DFT results

## Al4 As1 Ga1 N4 in I-4m2, no. 119, +3% uniaxial strain along [001]
GGA-PBEsol results
theoretical E$_g$: 0.00 eV

## SrSnTi2O6 in R3
evGW0@r²SCAN results
theoretical lowest direct band-gap energy E$_{dir}$: 4.385 eV

## lead metaantimonate (PbSb$_2$O$_6$) in P-31m, no. 162, at 7.5 GPa
WC results
electron band mass: 0.45 m0

## GeSi4C2 in R3m
rev-vdW-DF2 results
remark: doubtful: it includes the strain energy of another functional's geometry
formation enthalpy: 0.35 eV/atom

## Ba3 Ni1 O4 in R-3c, no. 167
HSE results
net magnetic moment μ: 0.25 μ_B/atom

## zinc tungsten oxide (ZnWO$_4$) in P2/c, no. 13
r²SCAN results
cell volume per atom: 10.9 Å³ per atom
observed: volume = 11.03 Å³/atom (diffraction)

## Cr1 Fe1 Pt2 in C2/m, no. 12
TM results
remark: doubtful
density of electronic states g(E) within roughly 0.4 eV on either side of the Fermi level: 0.957 states/eV per atom
spin polarisation in the vicinity of the Fermi level: 7.19 %
maximum site-projected spin moment: 2.748 Bohr magnetons

## titanium(II) chloride (TiCl$_2$) in Fmm2, no. 42, +0.5% biaxial strain in the (010) plane
LDA results
E$_{strain}$: 0.380 meV atom⁻¹
mean biaxial stress (tension positive): 0.938 GPa

## C$_{10}$H$_{10}$Br$_2$N$_2$Pd in C2/m, no. 12, -3% biaxial strain in the (100) plane
r²SCAN+rVV10 results
E$_{strain}$: 1.406 meV atom⁻¹
mean biaxial stress (tension positive): -0.524 GPa

## Ca1 O6 Se1 Zr1 in P312, no. 149, -1.6% biaxial strain in the (11-20) plane
r²SCAN results
remark: doubtful
directionally averaged hole effective mass (harmonic mean): 4.928 m0

## ordered Sn$_{0.8}$Ge$_{0.2}$Te in I4/mmm, no. 139
PET-OMat-S (machine-learned potential) results
cell volume per atom: 31.8 Å³ per atom

## ordered CuGa$_{0.5}$Al$_{0.5}$Se$_2$ in Aem2, no. 39, +3.6% biaxial strain in the (001) plane
GGA-PBEsol results
E$_{strain}$: 12.48 meV atom⁻¹
mean biaxial stress (tension positive): 2.509 GPa

## SbCl3 in P-31m
r²SCAN+rVV10 results
elastic constant C$_{33}$: 17.01 GPa
elastic constant C$_{44}$: 3.64 GPa
ν (Hill average): 0.303

## Sb2 Sr1 Ti1 in R-3m, no. 166
GGA-PBEsol results
formation enthalpy: -0.67 eV/atom

## silicon(IV) oxide (SiO$_2$) in P2$_1$/c, no. 14
r²SCAN results
remark: without LO-TO splitting
highest optical phonon frequency at Γ: 1249 cm⁻¹
observed: SiO2 (rutile (stishovite), P42/mnm): highest zone-centre phonon = 967 cm⁻¹ (Raman scattering)

## Ge1 Nb6 Sb1 in Pm-3, no. 200
OFR2 results
remark: doubtful: the average over energy may be far from the value at the Fermi level itself, and can even change the other way
density of electronic states g(E) within roughly 0.2 eV on either side of the Fermi level: 1.156 states/eV per atom